Simulation summary

crystal  symmetry  system  measured  method  wave-like tunneling fraction of κ_L at 300 K from the Boltzmann transport equation with a machine learning potential [%]  relative contribution of four-phonon processes to the scattering of heat-carrying modes at 300 K, from the Boltzmann transport equation with a machine-learned potential [%]  κ-weighted median phonon MFP (MLIP, BTE, 300 K) [nm]  κ_ph(300 K) along a from Boltzmann transport with a machine-learned force field [W/(m·K)]  κ_ph,b (300 K, MLIP + BTE) [W/(m·K)]  c-axis lattice thermal conductivity at 300 K from the Boltzmann transport equation with a machine-learned potential [W/(m·K)]
W5MoO12  P212121  temperature: 300, grain: 50  -  Boltzmann equation in PET-MAD, on a structure that the potential relaxed and DFT didn't  2.38  1.7  132.7  17.13  16.55  14.28
RbAuAl2Te4  C2/c  temperature: 300  -  Boltzmann equation in PET-MAD, on a structure that the potential relaxed and DFT didn't  51.05  13.8  10.4  0.28  0.20  0.23
Pb3Sn2O10  C2/m  temperature: 300  -  Boltzmann equation in PET-MAD, on a structure that the potential relaxed and DFT didn't  2.67  8.4  38.4  7.34  18.09  8.06
cubic ZnS  -  temperature: 300  thermal conductivity 27.2 W/(m K) (298 K, multispectral-grade CVD), thermal conductivity 0.27 W/(cm K) (cubic, 300 K)  Boltzmann equation in PET-MAD, on a structure that the potential relaxed and DFT didn't  1.16  23.0  424.9  44.64  44.64  44.64
CsRbAgCuO2  P4/mmm  temperature: 300  -  Boltzmann equation in PET-MAD, on a structure that the potential relaxed and DFT didn't  22.00  11.0  8.7  0.71  0.71  0.82
CdP2  Pna21  temperature: 300  CdP2 (P43212): thermal conductivity 15 W/(m K) (single crystal, 300 K)  Boltzmann equation in PET-MAD, on a structure that the potential relaxed and DFT didn't  0.68  8.1  216.2  7.00  7.32  8.00
ZnNi17Se2O24  R-3m  temperature: 300  -  Boltzmann equation in PET-OMat, on a structure that the potential relaxed and DFT didn't  7.97  2.6  52.5  6.98  6.98  3.61
GaGeP  Pmn21  temperature: 300  -  Boltzmann equation in PET-MAD, on a structure that the potential relaxed and DFT didn't  0.00  9.0  351.3  44.13  30.08  36.52
ZnAl10O16  R3m  temperature: 300, grain: 20  -  Boltzmann equation in PET-MAD, on a structure that the potential relaxed and DFT didn't  4.01  2.2  106.0  20.95  20.95  15.46
Zn2SnAs2Se  I-4m2  temperature: 300  -  Boltzmann equation in PET-MAD, on a structure that the potential relaxed and DFT didn't  0.55  10.4  166.6  16.62  16.62  11.19
Cs2SrO2  Pbcn  temperature: 300  -  Boltzmann equation in PET-MAD, on a structure that the potential relaxed and DFT didn't  20.00  15.0  4.8  0.79  0.90  1.96
Rb2UMoSb2O12  P21  temperature: 300  -  Boltzmann equation in PET-OMat, on a structure that the potential relaxed and DFT didn't  47.00  8.0  2.0  1.09  1.20  1.12
LiBO2  Pmc21  temperature: 300, grain: 20  -  Boltzmann equation in PET-MAD, on a structure that the potential relaxed and DFT didn't  0.43  4.9  67.3  107.62  21.45  61.28
CuAuSiTe3  Cc  temperature: 300  -  Boltzmann equation in PET-MAD, on a structure that the potential relaxed and DFT didn't  25.26  21.6  18.6  0.32  0.42  0.40
ZnGa2GeAs4  I-42m  temperature: 300  -  Boltzmann equation in PET-MAD, on a structure that the potential relaxed and DFT didn't  0.97  9.2  191.1  25.68  25.68  25.60
NiAl2O4  P4122  temperature: 300  -  Boltzmann equation in PET-OMat, on a structure that the potential relaxed and DFT didn't  2.00  2.0  158.3  27.37  27.37  30.50
TiGeO4  Cmmm  temperature: 300  -  Boltzmann equation in PET-MAD, on a structure that the potential relaxed and DFT didn't  3.00  7.0  20.1  15.31  12.56  25.18
AgCu2Sc3Se6  P31m  temperature: 300  -  Boltzmann equation in PET-MAD, on a structure that the potential relaxed and DFT didn't  23.00  10.0  19.6  1.16  1.16  0.78
ZrTiO4  P2/c  temperature: 300  -  Boltzmann equation in PET-MAD, on a structure that the potential relaxed and DFT didn't  11.36  3.4  8.1  5.94  3.89  7.05
Ba5Ge2W2O15  P-3m1  temperature: 300  -  Boltzmann equation in PET-MAD, on a structure that the potential relaxed and DFT didn't  28.06  5.9  15.2  2.39  2.39  1.44
MgBe5Pd2Te8  P-4m2  temperature: 300  -  Boltzmann equation in PET-MAD, on a structure that the potential relaxed and DFT didn't  1.20  8.2  48.3  13.58  13.58  2.84
CaMg2WN4  P3121  temperature: 300  -  Boltzmann equation in PET-MAD, on a structure that the potential relaxed and DFT didn't  18.46  5.5  31.9  2.61  2.61  3.41
Ru3PtSb10Te2  P1  temperature: 300, grain: 50  -  Boltzmann equation in PET-MAD, on a structure that the potential relaxed and DFT didn't  0.92  3.1  176.3  8.80  8.77  8.91
PbCu6O8  Fm-3m  temperature: 300, grain: 50  -  Boltzmann equation in PET-OMat, on a structure that the potential relaxed and DFT didn't  2.63  3.9  75.1  10.82  10.82  10.82
NaLuFeH6  F-43m  temperature: 300  -  Boltzmann equation in PET-MAD, on a structure that the potential relaxed and DFT didn't  1.00  7.0  52.0  10.88  10.88  10.88
SrGeO3  C2/c  temperature: 300  -  Boltzmann equation in PET-MAD, on a structure that the potential relaxed and DFT didn't  19.18  7.3  23.5  1.79  1.84  2.23
Y2O2HF  R3m  temperature: 300  -  Boltzmann equation in PET-MAD, on a structure that the potential relaxed and DFT didn't  2.31  3.8  39.0  11.33  11.33  10.86
SrCu2O4  I41/a  temperature: 300  -  Boltzmann equation in PET-MAD, on a structure that the potential relaxed and DFT didn't  2.63  4.5  63.2  12.44  12.44  12.32
Mg2TeSe  P-4m2  temperature: 300  -  Boltzmann equation in PET-MAD, on a structure that the potential relaxed and DFT didn't  0.34  14.8  101.8  15.07  15.07  13.37
NiGeO3  R-3  temperature: 300  -  Boltzmann equation in PET-OMat, on a structure that the potential relaxed and DFT didn't  3.33  2.4  48.6  13.27  13.27  10.83
Mg4BeS5  I-4  temperature: 300  -  Boltzmann equation in PET-MAD, on a structure that the potential relaxed and DFT didn't  0.86  7.5  110.1  24.57  24.57  23.19
MgZnS2  I-42d  temperature: 300  -  Boltzmann equation in PET-MAD, on a structure that the potential relaxed and DFT didn't  1.18  8.3  184.9  16.97  16.97  16.81